First-principles data

rhombohedral Y₂CO [#166] | PBEsol | theoretical bandgap energy: 0.0 eV
tetragonal CoPt₃Ni₄ [#123] | EAM (force field) | bulk modulus B: 194 GPa
tetragonal Al₂AsSb [#115] | SCAN | lowest q = 0 optical phonon frequency ν_opt (minus sign if imaginary): 88.27 cm⁻¹
RbNaMgO2 [C2/c], +1.5% biaxial strain in the (001) plane | r²SCAN | unit-cell parameter a: 6.841 angstrom | cell length b: 10.24 angstrom | lattice constant c: 5.498 angstrom | density: 3.394 g/cm3 | ⟨dNN⟩: 2.253 angstrom | min. Rb–1NN distance: 2.955 angstrom
Cd2Zn2Se3Te [C2] | PBEsol | unit-cell parameter a: 13.19 angstrom | cell length b: 5.979 angstrom | lattice constant c: 5.987 angstrom | density: 5.659 g/cm3 | ⟨dNN⟩: 2.515 angstrom | cell angle beta (conventional cell): 116.5 deg
monoclinic Pd₅Sn [#5], on the lattice of Ag5Sn | PBEsol | lowest q = 0 optical phonon frequency ν_opt (minus sign if imaginary): 45.02 cm⁻¹
rhombohedral K₆Au₂SeS₃ [#146] | r²SCAN | electron effective mass: 0.50 m_0
tetragonal Pt₂CoIn [#123] | MS1 | mean atomic volume: 15 Å³ per atom
tetragonal SrC2 [I4/mmm] | SCAN0 | theoretical bandgap energy: 3.9 eV
monoclinic Sr₃Al₂As₃P [#5], -2.4% uniaxial strain along [100] | r²SCAN | lowest q = 0 optical phonon frequency ν_opt (minus sign if imaginary): 57.98 cm⁻¹
cubic K₂TiNbO₆ [#225] | r²SCAN | density: 4.196 g/cm3 | ⟨dNN⟩: 2.141 angstrom | unit-cell parameter a: 7.929 angstrom | ⟨dNN⟩ (Ti site, 6-fold coordination): 1.973 angstrom
magnesite (MgCO₃) [#167], at 15 GPa | r²SCAN | unit-cell parameter a: 4.526 angstrom | lattice constant c: 14.10 angstrom | density: 3.357 g/cm3 | ⟨dNN⟩: 1.426 angstrom | min. C–1NN distance: 1.279 angstrom | first-shell C bond distance (max.): 1.279 angstrom; vs experiment: MgCO3 (magnesite, R-3c) at ambient pressure: a = 4.633, c = 15.013 Å (single crystal, X-ray diffraction), density 3 g/cm³ (288 to 293 K)
monoclinic BaSrAg₂S₂Se [#8] | PET-OMat-S (machine-learned potential) | mean atomic volume: 28 Å³ per atom
TiPt2Ni [P4/mmm] | HSE06 (remark: without LO-TO splitting) | highest Γ-point phonon frequency: 225 cm⁻¹
rhombohedral MgZn₃S₃Se [#160] | HSE06 | theoretical minimum direct energy gap: 2.822 eV
orthorhombic KNa₂ZnH₅ [#71] | r²SCAN | hole effective mass (harmonic mean over directions): 0.519 m_0
tetragonal Li₂AlBS₄ [#82] | HSE06 | unit-cell parameter a: 5.458 angstrom | lattice constant c: 9.273 angstrom | density: 2.163 g/cm3 | ⟨dNN⟩: 2.102 angstrom
orthorhombic Pd₂Cd₅Ag [#65] | r2SCAN+SOC | formation energy per atom: -0.2 eV atom⁻¹
tetragonal BeH₂ [#122], -1.2% uniaxial strain along [100] | PET-OMAD-S+D3(BJ) (machine-learned potential) | mean atomic volume: 7 Å³ per atom; vs experiment: unstrained BeH2 (Ibam): volume 8.09 Å³/atom (diffraction)
monoclinic GeSiCSn [#9], at 5 GPa | PBEsol | mean atomic volume: 17 Å³ per atom
trigonal Sn₂C₉Si [#156] | HSE06 | formation energy per atom: 1.1 eV atom⁻¹
monoclinic Ag₃As₁₁ [#8], +1% biaxial strain in the (001) plane | MACE-MPA-0 (machine-learned potential) | mean atomic volume: 26 Å³ per atom
hexagonal Ag₂ScAlO₄ [#187], 2 + 2 superlattice | PBEsol | mean clamped-ion dielectric constant: 6.055 | orientation-averaged phonon thermal conductivity at 300 K: 17.27 W m-1 K-1 | phonon thermal conductivity perpendicular to the c-axis at 300 K: 16.02 W m-1 K-1 | κL along the c axis at 300 K: 19.79 W m-1 K-1 | isotopically pure lattice thermal conductivity κ_pure at 300 K, averaged over x, y and z: 17.37 W m-1 K-1 | n_avg (long-wavelength limit, mean over directions): 2.461
orthorhombic Ca₂CdO₃ [#71] | vdW-DF3-opt2 | electron effective mass: 0.39 m_0
tetragonal Cd₃Hg₂SeTe₄ [#119] | CAM-B3LYP | theoretical bandgap energy: 2.9 eV
trigonal RbPbIrH₆ [#156], on the lattice of KPbIrH6 | DD-r2SCANH | theoretical bandgap energy: 3.5 eV
PbZrF6 [Fm-3m] | PET-MAD-S 1.6 (machine-learned potential) | formation energy per atom: -3.5 eV atom⁻¹
tetragonal ScZrTi₂P₂ [#107] | PBEsol | lowest q = 0 optical phonon frequency ν_opt (minus sign if imaginary): 167.7 cm⁻¹ | basal-plane resistivity due to electron-phonon scattering at 300 K: 24.07 μΩ cm | phonon-limited electrical resistivity ρc at 300 K: 57.15 μΩ cm | electron-phonon coupling constant λ: 0.354 | mean free path le of conduction electrons at 300 K: 5.071 nm
Ba4Sn2SeS7 [P1] | vdW-DF3-opt1 | mean atomic volume: 29 Å³ per atom
orthorhombic SrCa₂Ga₄ [#71] | MS-PBEl | electronic density of states near the Fermi level (within about 0.2 eV): 0.541 states/eV per atom
tetragonal Mg₄Pd₃In [#123] | PET-OMAD-S (machine-learned potential) (remark: doubtful: it relaxed to a cell whose proportions differ from the given one's by over 8%) | lowest q = 0 optical phonon frequency ν_opt (minus sign if imaginary): 75.80 cm⁻¹
orthorhombic Cu₂In₄SbPSe₄ [#21], on the lattice of Cu2In4SbPTe4 | HSE06 | theoretical minimum direct energy gap: 0.155 eV